formula, space group, case, method, remark, highest Γ-point phonon frequency [cm⁻¹], measured
MgGa2Te4, "R-3m, No. 166", -, r2SCAN+D3(BJ), without LO-TO splitting, 265, -
CaZn4S4Se, R3m, -, GGA-PBEsol, without LO-TO splitting, 372, -
yttrium niobate, "P2/c, No. 13", -, r²SCAN, without LO-TO splitting, 806, "YNbO4 (M fergusonite (monoclinic), C2/c): highest zone-centre phonon 832 cm⁻¹ (Raman-active modes only, Raman spectroscopy)"
YHfIr2Al, "I-4m2, No. 119", -, r²SCAN, without LO-TO splitting, 328, -
beta-beryllium oxide, -, uniaxial strain ε = -1% along [110], r²SCAN, without LO-TO splitting, 999, "unstrained BeO (bromellite, P63mc): highest zone-centre phonon 1097 cm⁻¹ (Raman)"
CdIn2Te4, I4/m, -, HSE, without LO-TO splitting, 189, CdIn2Te4 (I-42m): highest zone-centre phonon 169 cm⁻¹ (infrared reflectivity)
mercury telluride, "P42/mnm, No. 136", "biaxial ε∥ = +1%, (001) plane", r²SCAN, without LO-TO splitting, 133, "HgTe (zinc blende, F-43m): highest zone-centre phonon 116 cm⁻¹ (film, 1.5 K, resonant Raman scattering)"
SrRhCl6, "R-3m, No. 166", -, r²SCAN, doubtful: it relaxed to a cell whose proportions differ from the given one's by over 8%; without LO-TO splitting, 353, -
LiRhF4, Cmmm, +2.4% uniaxial strain along [010], LDA, without LO-TO splitting, 595, -
ordered InP0.25As0.5Sb0.25, "P-42m, No. 111", -, r²SCAN, without LO-TO splitting, 287, -
montroydite (mercuric oxide), -, sheared by +2.25% between the [100] and [001] axes, r2SCAN+D3(BJ), without LO-TO splitting, 593, -
BaCaAg2As2, P-3m1, -2% biaxial strain in the (11-20) plane, PET-MAD-S 1.6 (machine-learned potential), without LO-TO splitting, 203, -
yttrium pentaphosphide, "P21/m, No. 11", uniaxial strain ε = -1.6% along [010], MACE-MPA-0 (machine-learned potential), without LO-TO splitting, 372, -
InTi5, "P-6m2, No. 187", under an applied pressure of 10 GPa, HSE, without LO-TO splitting, 306, -
KNbO3, P4mm, -3% uniaxial strain along [001], r²SCAN, without LO-TO splitting, 564, "unstrained KNbO3 (orthorhombic perovskite, Amm2): highest zone-centre phonon 601 cm⁻¹ (ceramic, Raman)"
ordered Hg0.6Zn0.4Se0.4Te0.6, "Imm2, No. 44", -, SevenNet-0 (machine-learned potential), without LO-TO splitting, 170, -
ZrC, P6/mmm, on the lattice of ZrO, r²SCAN, without LO-TO splitting, 790, -
NaCdPO4, I-4, +3% biaxial strain in the (100) plane, r²SCAN, without LO-TO splitting, 1012, -
K2PbGeBr6, "R3, No. 146", under an applied pressure of 3 GPa, LDA, doubtful: it relaxed to a cell whose proportions differ from the given one's by over 8%; without LO-TO splitting, 186, -
Heusler TiFe2Sn, "Fm-3m, No. 225", sheared by +1.8% between the [001] and [110] axes, LDA, without LO-TO splitting, 280, -
HfTaS3Se, "P3m1, No. 156", -, r2SCAN+rVV10, without LO-TO splitting, 354, -
TiMo2Ga9, "Fmmm, No. 69", at the lattice parameters of TiMo2Al9, r²SCAN, without LO-TO splitting, 276, -
AgAu5In2, "I4/mmm, No. 139", -, PET-MAD-S 1.6 (machine-learned potential), without LO-TO splitting, 144, -
YAuSn, P63mc, -, MACE-MPA-0 (machine-learned potential), without LO-TO splitting, 168, -
LaN, P63/mmc, -, GGA-PBEsol, without LO-TO splitting, 316, -
RbK2NaBr4, P2/m, +1.5% biaxial strain in the (001) plane, r²SCAN, without LO-TO splitting, 145, -
In5GaSb6, "P31m, No. 157", -, r²SCAN, without LO-TO splitting, 200, -
Ag2HgSnS3Se, "Cm, No. 8", uniaxial strain ε = -1% along [010], BEEF-vdW, without LO-TO splitting, 304, -
Hf2TaVS4Se4, "C2/m, No. 12", -, r2SCAN+D3(BJ), without LO-TO splitting, 342, -
lanthanum yttrium sulfide, "Cmcm, No. 63", -, r²SCAN, without LO-TO splitting, 341, -
ordered LiAlSe1.5Te0.5, "C2, No. 5", -, r²SCAN, without LO-TO splitting, 376, -
Ta3Ir5, Amm2, at 6 GPa, PET-MAD-S 1.6 (machine-learned potential), without LO-TO splitting, 217, -